* YScGa₂O₆ [P2₁/c], under biaxial strain of -3% in the (001) plane: DFT-LDA hole mass (harmonic mean over directions) 1.188 m_e
* FeCoPt [Imm2], -1% uniaxial strain parallel to [010]: CHGNet 0.3.0 (machine-learned potential) (remark: doubtful: it relaxed to a cell whose proportions differ from the given one's by over 8%) energy relative to the unstrained cell 0.093 meV/atom, uniaxial stress, positive in tension -0.088 GPa
* Nb2Zr2N3 [I4/mmm], +3.6% uniaxial strain along [110]: PET-OMat-S (machine-learned potential) energy relative to the unstrained cell 12.88 meV/atom, uniaxial stress, positive in tension 9.095 GPa
* ordered ReS₁.₅Se₀.₅, 2D sheet: DFT (PBEsol) (remark: doubtful: the cells may differ in a second way, such as a distortion that only some of them made, so their differences needn't come from the stated change) formation energy -0.4 eV per atom
* LaFeO3 [R-3c], spins alternating (0001) planes: DFT-LDA largest spin moment on one atom 3.839 μB [experiment: LaFeO3 (Pnma): ordered moment = 3.77 μB (powder, for Fe, time-of-flight neutron diffraction)]
* SnO₂ (tin dioxide), 2D sheet: HSE06@PBE calculated smallest direct gap 4.635 eV
* wurtzite ZnO [P63mc]: DFT-LDA calculated smallest direct gap 0.809 eV [experiment: band gap = 3.2 eV (bulk)]
* ilmenite sodium bismuthate, under +5.4% shear between [112̄0] and [11̄00]: DFT (PBEsol) mean distance to the nearest neighbour 2.152 Å, shortest distance from Bi to its first shell of neighbours 2.097 Å, longest distance from Bi to its first shell of neighbours 2.178 Å